- V11Fe (Immm, #71), (001) face, 12.4 Å film: DFT-HSE06 calculated energy band gap 0.00 eV
- Ba2NiH4 (I4/mmm): DFT-r2SCAN calculated energy band gap 0.81 eV
- Y2SnC (R-3m), (11-20) surface, 3.6 Å film: r²SCAN+D3(BJ) calculated energy band gap 0.00 eV
- silicon monophosphide (SiP) (R-3m, #166), nanosheet, 2 layers: mTASK calculated energy band gap 2.09 eV; vs measured: bulk SiP (Cmc21): band gap = 1.71 eV